First-principles data

compound  symmetry  functional  result  lab value
B₄PdY  I4/mmm, tetragonal  r2SCAN  formation energy -0.57 eV/atom  -
InNb₆Te₈  P-6, hexagonal  r2SCAN  mean Bader charge (In) 0.48 e; mean Bader charge (Nb) 0.97 e; mean Bader charge (Te) -0.79 e  -
AgAu₂Pd  P4/mmm, tetragonal  r2SCAN  states at Fermi level with spin-orbit coupling 0.36 per eV per atom  -
B₆Mn₂Sc  Immm, orthorhombic  r2SCAN  field gradient Vzz (Sc) -1.94 ×10²¹ V/m²; field gradient's asymmetry (Sc) 0.16; quadrupole coupling size (Sc) 10.3 MHz; highest NQR line (Sc) 2.21 MHz; field gradient Vzz (Mn) -2.74 ×10²¹ V/m²; field gradient's asymmetry (Mn) 0.70  -
Ag6Al  I4/mmm  r2SCAN  mean interband ε2 from 800 to 2500 nm 36  -
Co₄InMg  F-43m, cubic  r2SCAN  absorption of a small sphere in water (400 to 700 nm) 21 μm²/μm³; absorption of a small sphere in water (700 to 1350 nm) 4.3 μm²/μm³  -
Pu₄S₈Sr  C2/m, monoclinic  r2SCAN+rVV10  sizes of spin moments (with spin-orbit coupling, Pu) 4.17 μB; net spin moment (with spin-orbit coupling) 17.38 μB per formula unit  -
Sr2SnTe3  Immm  r2SCAN+rVV10 shifted to the HSE06 gap  refractive index at 589 nm (along a) 3.34; refractive index at 589 nm (along b) 2.23; refractive index at 589 nm (along c) 3.23  -
Mg₂O₁₂Zr₅  P-1, triclinic  r2SCAN  mean Bader basin volume (Mg) 4.9 Å³; mean Bader basin volume (Zr) 10.1 Å³; mean Bader basin volume (O) 13.5 Å³  -
La₃ScY₁₂  P4/mmm, tetragonal  r2SCAN  elastic constant (C11) 55.3 GPa; elastic constant (C12) 30.6 GPa; elastic constant (C13) 25.6 GPa; elastic constant (C33) 59.2 GPa; elastic constant (C44) 35.9 GPa; elastic constant (C66) 38.1 GPa  -
Au₃NiPd₄  I4/mmm, tetragonal  r2SCAN  plasma frequency 5.22 eV; rms Fermi velocity 5.23 ×10⁵ m/s; resistivity times mean free path 11.6 ×10⁻¹⁶ Ω m²; lowest plasma frequency 5.13 eV; highest plasma frequency 5.27 eV; resistivity times mean free path along best axis 11.1 ×10⁻¹⁶ Ω m²  -
Cu₅Ga₂Zn₂  C2/m, monoclinic  r2SCAN  reflectance (450 nm) 55 %; reflectance (550 nm) 62 %; reflectance (633 nm) 73 %; reflectance (650 nm) 75 %  -
Au₇Ga₁₂Sr₂  P-3, trigonal  r2SCAN  mean Bader charge (Sr) 1.44 e; mean Bader charge (Au) -1.13 e; mean Bader charge (Ga) 0.42 e  -
Ba₂Cu₆PdPt  R-3m, rhombohedral  r2SCAN  states at Fermi level with spin-orbit coupling 0.08 per eV per atom  -
Rb3Sc3PaTe8  R-3m  r2SCAN+rVV10  mean Bader charge (Rb) 0.78 e; mean Bader charge (Sc) 1.72 e; mean Bader charge (Pa) 1.91 e; mean Bader charge (Te) -1.18 e  -
Cu₂MnZn  Fm-3m, cubic  r2SCAN  permittivity at 633 nm (ε1) -11; permittivity at 633 nm (ε2) 5.1  -
Al₂CaGa₂  I4/mmm, tetragonal  r2SCAN  mean interband ε2 from 800 to 2500 nm 19  -
Pt₆SnTa  P4/mmm, tetragonal  r2SCAN  calculated band gap 0.00 eV  -
Rb2Li2NpSe4  C2/m  r2SCAN+rVV10  nearest neighbours (Li–Se) 2.53 Å; nearest neighbours (Np–Se) 2.82 Å; nearest neighbours (Rb–Se) 3.49 Å  -
H₂SSr₂  P-3m1, trigonal  r2SCAN  energy above hull 24 meV/atom; cohesive energy 3.60 eV/atom; density 3.28 g/cm³  -
AcPtSn2  Cmcm  r2SCAN  resistivity times mean free path along worst axis 40.0 ×10⁻¹⁶ Ω m²  -
CaCoLa₂Sr  P4/mmm, tetragonal  r2SCAN  formation energy 0.09 eV/atom  -
stannite CoCu₂Se₄Sn  -  HSE06  calculated least direct gap 1.07 eV; calculated band gap with spin-orbit coupling 1.02 eV  -
AgPd₃  Pmm2, orthorhombic  r2SCAN  volume 15.5 Å³/atom  -
Au₃CoZn₄  P4/mmm, tetragonal  r2SCAN  bulk modulus 135 GPa  -
CaCl₆CrPb  Cc, monoclinic  r2SCAN+U+rVV10  magnetic moment 0.44 μB/atom  -
CaO₃Ti  R-3c, rhombohedral  r2SCAN  field gradient Vzz (Ca) 2.85 ×10²¹ V/m²; field gradient's asymmetry (Ca) 0.00; quadrupole coupling size (Ca) 2.81 MHz; highest NQR line (Ca) 0.602 MHz; field gradient Vzz (Ti) 0.90 ×10²¹ V/m²; field gradient's asymmetry (Ti) 0.00  CaO3Ti (Pnma): field gradient asymmetry = 0.75 (for Ca, by solid-state nuclear magnetic resonance, on a powder), quadrupole coupling = 2.09 MHz (for Ca, for ⁴³Ca, by solid-state nuclear magnetic resonance, on a powder)
BeCdS₂  P-4m2, tetragonal  r2SCAN  distance to the next valence band 0.00 eV  -
O₆Ra₂UY  I4/m, tetragonal  r2SCAN+U  electron density of states mass 7.8 m_e; effective density of conduction states at 300 K 5.5e+20 per cm³; distance to the next conduction band of its spin 0.02 eV; hole density of states mass 31 m_e; effective density of valence states at 300 K 4.4e+21 per cm³; distance to the next valence band of its spin 1.33 eV  -
O₃PdRa₂  Immm, orthorhombic  r2SCAN  distance to the next valence band 0.34 eV  -
C14H13NO4S  P21  r2SCAN+rVV10  volume 9.4 Å³/atom  -
AgVO(AsO4)  P21/c  r2SCAN+U  electron mass (along c) 1.3 m_e; electron mass (normal to the bc plane) 30 m_e  -